Calculated properties

Compound & Space group & System & Functional & Remark & Result & experimental value \\
\hline
PbTiO$_3$ & R32 & in the unit cell of PbSnO$_3$ & PBEsol & - & calculated lowest direct band-gap energy E$_{dir}$ 0.618 eV & - \\
WN & P6$_3$/mmc & biaxial ε$_∥$ = +3%, (0001) plane & LDA & - & calculated band gap 0.00 eV & - \\
InAl5N6 & P3m1 & +3.6% shear strain between [0001] and [11-20] & HSE06@PBE & - & calculated lowest direct band-gap energy E$_{dir}$ 2.602 eV & - \\
RbF & F-43m & - & GW (G0W0 from PBE) & - & calculated lowest direct band-gap energy E$_{dir}$ 8.415 eV & RbF (Fm-3m): band gap 10.4 eV \\
CrNbS$_4$ & - & atomically thin sheet & LDA & not the ground state & electron work function 5.62 eV & - \\
Ti$_8$N$_5$ & P-4m2 & biaxial ε$_∥$ = +0.75%, (100) plane & PBEsol & - & calculated band gap 0.00 eV & - \\
Cr$_3$Ge & Pm-3m & - & WC & - & D(E) averaged from about 0.2 eV below to about 0.2 eV above E$_F$ 1.397 states/eV per atom; mean carrier speed at the Fermi energy 2.349 10⁵ m/s & - \\
LiZr$_2$NiIn & Cmmm & biaxial ε$_∥$ = -1%, (001) plane & PBE & - & strain along the (001) plane normal 1.098 % & - \\
B20 MnSi & P2$_1$3 & biaxial ε$_∥$ = -1.5%, (001) plane & PBEsol & - & D(E) averaged from about 0.2 eV below to about 0.2 eV above E$_F$ 0.673 states/eV per atom; electron spin polarization in an energy window around E$_F$ -40.78 %; highest spin moment of any atom 0.932 Bohr magnetons & unstrained MnSi (B20, P213): ordered moment 0.4 μB (for Mn, approximate, low-temperature helical phase) \\
MoPtS$_4$ & P-6m2 & - & LDA & doubtful: it includes the strain energy of another functional's geometry & ΔH$_f$ -0.47 eV per atom & - \\
GeSe & - & atomically thin sheet, biaxial in-plane strain ε = -1.5% & RPBE & doubtful: it relaxed to a cell whose proportions differ from the given one's by over 8% & E$_{vac}$ − E$_{VBM}$ 4.72 eV & - \\
Na$_2$HOI & Pnma & - & PBE+D3(BJ) & doubtful: it includes the strain energy of another functional's geometry & ΔH$_f$ -1.41 eV per atom & - \\
In2GaAl3P6 & P-4m2 & - & optB88-vdW & - & harmonic average of the effective mass of holes over crystal directions 0.269 m_0 & - \\
Fe2AlB2 & Cmmm & - & r2SCAN & doubtful: it includes the strain energy of another functional's geometry & ΔH$_f$ -0.32 eV per atom & - \\
alpha-quartz SiO$_2$ & - & - & Vashishta (force field) & - & Debye temperature Θ$_D$ from the average sound velocity 455.4 K & Debye temperature 567 K (from elastic constants, from Voigt-Reuss-Hill speeds of measured elastic constants) \\
La$_2$WMoN$_6$ & Pmm2 & - & RPBE & - & calculated band gap 0.00 eV & - \\
3R-MoSSe & - & biaxial ε$_∥$ = +2%, (0001) plane & GLLB-SC & - & harmonic average of the effective mass of holes over crystal directions 0.650 m_0 & - \\
Ta2CrC3 & Immm & +1% biaxial strain in the (001) plane & MACE-MPA-0 (machine-learned potential) & - & average volume per atom 10.5 Å^3/atom & - \\
Ca$_2$Ge & P6$_3$/mmc & at p = 8 GPa & PET-MAD-S 1.6 (machine-learned potential) & - & average volume per atom 22.7 Å^3/atom & Ca2Ge (P63mc) at ambient pressure: volume 31.39 Å³/atom (diffraction) \\
WMo & Ama2 & - & EAM (force field) & - & average volume per atom 16.6 Å^3/atom & - \\
BaSnHf2O6 & Amm2 & - & PBEsol & doubtful & harmonic average of the effective mass of holes over crystal directions 3.175 m_0 & - \\
GeSi3O8 & C2 & -1% uniaxial strain along [010] & PBEsol & - & distance from Ge to its farthest first-shell neighbor 1.743 Å; mean ε$_{trans}$ 0.022 % & - \\
La$_2$ScTaO$_7$ & Cmmm & - & MACE-MPA-0 (machine-learned potential) & - & lowest optical-branch frequency at the BZ center (negative for an imaginary mode) -235.9 cm^-1 & - \\
MoWTe$_4$ & C2/m & - & rVV10 & - & average volume per atom 26.6 Å^3/atom & - \\